Simulation summary

Crystal  Space group  Case  Functional  Remark  Result  measured
Ti2WAl9  P4/mmm  Ga substituting for Al (site 3 of 4), 1 in 18  GGA-PBEsol  -  D(E) averaged from about 0.4 eV below to about 0.4 eV above EF 0.591 states/eV per atom  -
Pd₄Te₅Se₃  P3m1  -  PET-OMAD-S (machine-learned potential)  -  modulus of rigidity (Hill average) 23.84 GPa; VRH-averaged elastic modulus E 64.36 GPa; highest Gamma-point phonon wavenumber of the calculated cell 194.9 cm^-1; energy of mixing ΔE_mix (reference states: PdTe₂ and PdSe₂, both in space group P-3m1) 3.455 meV/atom; Voigt-Reuss-Hill Poisson ratio ν_VRH 0.350; isotropic aggregate VP 3.550 km/s  -
AcCl₃ (actinium chloride)  P6₃/m  Sr_Ac center, 16.7% Sr doping  GGA-PBEsol  -  calculated largest energy gap near the Fermi level 5.047 eV; calculated energy of the lowest unoccupied state relative to the highest occupied state 0.000 eV  -
(1 1 0)-oriented WMoGeSi₃ surface  P4mm  9.1 Å thick  GGA-PBEsol  -  γ_surf 2.32 J m-2  -
(1 0 1)-oriented bct indium surface  -  11.1 Å thick  GGA-PBE  -  calculated Eg 0.00 eV  bulk In (I4/mmm): band gap = 0 eV (a metal, no gap)
AlCu  P4/mmm  (101) surface, 10.7 Å film  GGA-PBE  -  D(E) averaged from about 0.2 eV below to about 0.2 eV above EF 0.235 states/eV per atom  -
RuMnO4  Cmmm  -  GGA-PBEsol  doubtful  calculated Eg 0.00 eV  -
NiIn2  I4/mcm  -  GGA-PBEsol  -  atomic volume 18.0 Å^3/atom  -
2H-MoS2  P63/mmc  neutral Mo vacancy, 24-atom cell  rev-vdW-DF2  doubtful: the moment doesn't fit the electron count, so bands are partly filled on this k-mesh  total spin magnetic moment of the cell 1.871 μB; maximum spin magnetic moment on a single atom 0.237 μB  -
ScInN2  R-3m  O substituting for N, under +1.2% of biaxial strain in the (0001) plane ({111} on the underlying cubic axes), 1 in 14  GGA-PBEsol  -  calculated energy of the lowest unoccupied state relative to the highest occupied state 0.000 eV  -
Ge2TeS  -  sheet  PBE0@PBE  -  E_vac − E_CBM 2.78 eV  -
tetragonal rutile tin dioxide  -  Va_Sn⁰ center, 24-atom cell, Sn-rich growth conditions  PET-OMat-S (machine-learned potential)  -  E_form 11.68 eV  -
ZrSnGeSiO8  P-1  -  GGA-PBEsol  -  ΔHf -2.34 eV/atom  -
AlInN2  P4/mmm  -  LDA (VWN)  -  calculated Eg 1.17 eV  Al0.5In0.5N (alloy, wurtzite, P63mc): optical gap = 2.56 eV (film, sputtered on sapphire, degenerate n-type 10^20-10^21 cm-3, Burstein-Moss shifted)
perovskite-type ScRh₃B  -  -  GGA-PBEsol  -  D(E) averaged from about 0.4 eV below to about 0.4 eV above EF 0.513 states/eV per atom  -
YTiSi  P4/nmm  -  GGA-PBE  -  atomic volume 20.6 Å^3/atom  -
SnGe2  P-3m1  (10-11) surface, 3.4 Å film, hydrogen-capped  GGA-PBEsol  -  ionization potential 4.83 eV  -
Pt₈GeSi₃  Pm  -  GGA-PBEsol  -  D(E) averaged from about 0.4 eV below to about 0.4 eV above EF 0.185 states/eV per atom  -
CeLaSb2Te2  P4mm  neutral La-on-Ce antisite, 24-atom cell  GGA-PBEsol  doubtful  total spin magnetic moment of the cell 1.247 μB  -
Ge₂TeSe  -  two-dimensional crystal  r²SCAN  doubtful: it includes the strain energy of another functional's geometry  mixing enthalpy ΔH_mix with respect to GeSe and GeTe in the same 2D structure 9.138 meV/atom  -
zinc blende boron phosphide  -  -  r²SCAN  -  atomic volume 11.7 Å^3/atom  volume = 11.77 Å³/atom (diffraction)
SnGe₃SSe₃  Pm  -  rVV10  -  lattice constant a 4.479 angstrom; unit-cell parameter b 3.974 angstrom; cell parameter along the c axis 11.31 angstrom; density 4.994 g/cc; mean distance to the closest neighbouring atom 2.591 angstrom; average distance between S and its 3 nearest neighbours 2.620 angstrom  -
NaLiNb₂O₆  R3  Hg_Li center, site fraction 1/4  GGA-PBE  doubtful: it includes the strain energy of another functional's geometry  substitution energy E_sub 4.02 eV  -
rutile (titanium dioxide)  -  (1 1 0) slab, 9.7 Å thick  GGA-PBEsol  -  mean distance to the closest neighbouring atom 1.881 angstrom; height difference between the highest and lowest nuclei in the film 8.914 angstrom; minimum interatomic distance 1.824 angstrom  -
(1 0 0)-oriented Cd₂SSe surface  Pmn2₁  6.3 Å thick  LDA  -  ionization potential 6.11 eV  -
Fe₆PtNi  P-6m2  -  EAM (force field)  -  atomic volume 11.6 Å^3/atom  -
V2AlC MAX phase  P63/mmc  neutral Al-on-V antisite, 32-atom cell, from the pure elements  MS2  doubtful: it includes the strain energy of another functional's geometry  E_form 1.42 eV  -
Pt2GeSi  Pmc21  (010) surface, 6.1 Å film  GGA-PBE  -  γ_surf 1.58 J m-2  -
orthorhombic silicon diselenide  -  (100) biaxial strain, ε∥ = +1%  rev-vdW-DF2  -  calculated largest energy gap near the Fermi level 1.438 eV; calculated energy of the lowest unoccupied state relative to the highest occupied state 1.438 eV  unstrained SiSe2 (phase not stated): band gap = 2.4 eV
(1 0 1)-oriented LaRu₂P₂ surface  I4/mmm  11.3 Å thick  r2SCAN+rVV10  -  D(E) averaged from about 0.2 eV below to about 0.2 eV above EF 0.671 states/eV per atom  -
hexagonal diamond Si  P63/mmc  (11-20) surface, 7.6 Å film, hydrogen-capped  GGA-PBEsol  -  calculated minimum vertical band gap 1.877 eV  bulk Si (phase not stated): smallest direct gap = 3.4 eV (4.2 K, at Γ point)
InGaAl₂Sb₃As  Pm  -  GGA-PBEsol  -  ΔHf -0.13 eV/atom  -